First-principles data

- rhombohedral InGaB5Sb7 in R3m, No. 160: PET-OMat-S (machine-learned potential) atomic volume 21.9 A^3/atom
- orthorhombic Cu2CdTiSe4 in Pmm2, No. 25: PET-MAD-S 1.6 (machine-learned potential) atomic volume 23.3 A^3/atom
- monoclinic ordered MoSe1.5Te0.5 in Pm, No. 6: rVV10 atomic volume 23.1 A^3/atom
- tetragonal Sr2OTe in P4/nmm, No. 129, P = 2 GPa: DFT-PBEsol atomic volume 25.5 A^3/atom
- InGaAs2 in P3m1: DFT (r2SCAN) atomic volume 25.6 A^3/atom
- rhombohedral Ga2Se2Te in R3m, No. 160: r²SCAN+rVV10 atomic volume 23.6 A^3/atom [measured: Ga2Se2Te (I41md): volume = 28.26 Å³/atom (diffraction)]
- trigonal RuCoAg2Al6 in P3m1, No. 156, (10-10) in-plane biaxial strain of -1.2%: DFT (r2SCAN) atomic volume 15.6 A^3/atom
- tetragonal rubidium tellurate (Rb2TeO4) in I4/mmm, No. 139: DFT-PBEsol atomic volume 16.1 A^3/atom
- Mo15Co in Pm-3m, +1.5% uniaxial strain along [111]: DFT-PBEsol atomic volume 15.2 A^3/atom
- tetragonal Pb3SnSe2Te2 in P4/mmm, No. 123, under uniaxial strain of -1.5% in the [110] direction: GFN1-xTB (tight binding) atomic volume 26.7 A^3/atom
- tetragonal ordered Mg0.25Zn0.25Hg0.5Te in I-42m, No. 121, (001) in-plane biaxial strain of +1%: DFT-PBEsol atomic volume 32.7 A^3/atom
- tetragonal CaAl2Te4 in I422, No. 97: PET-OMAD-S (machine-learned potential) atomic volume 30.3 A^3/atom
- monoclinic Fe5CoNi in Cm, No. 8: DFT-PBEsol atomic volume 11.1 A^3/atom
- tetragonal PdNiSn in P4/nmm, No. 129: SOGGA atomic volume 15.5 A^3/atom
- monoclinic Cu5Au5Sn2 in P2, No. 3, P = 5 GPa: DFT (r2SCAN) atomic volume 15.3 A^3/atom
- cubic TaCoCu4 in F-43m, No. 216: hybrid DFT (HSE06) atomic volume 12.3 A^3/atom
- L12 Pd3Sn in Pm-3m: DFT (r2SCAN) atomic volume 16.1 A^3/atom [measured: volume = 15.61 Å³/atom (diffraction)]
- monoclinic HfMo3N4 in C2/m, No. 12: DFT-PBEsol atomic volume 10.2 A^3/atom
- Sr2ReCdO6 in Fm-3m: SevenNet-l3i5 (machine-learned potential) atomic volume 14.4 A^3/atom
- trigonal CrIrGa in P3m1, No. 156: MACE-MPA-0 (machine-learned potential) atomic volume 13.8 A^3/atom
- rhombohedral Tl3AsS3 in R3m, No. 160: vdW-DF-cx atomic volume 26.0 A^3/atom [measured: volume = 26.41 Å³/atom (diffraction)]
- V2IrNi2Si4 in P3m1: SCAN atomic volume 14.1 A^3/atom
- monoclinic B2Al2P3Sb in Cm, No. 8: MACE-MPA-0+D3(BJ) (machine-learned potential) atomic volume 17.2 A^3/atom
- monoclinic Ba2YZrO6 in C2/m, No. 12: DFT-PBEsol atomic volume 15.5 A^3/atom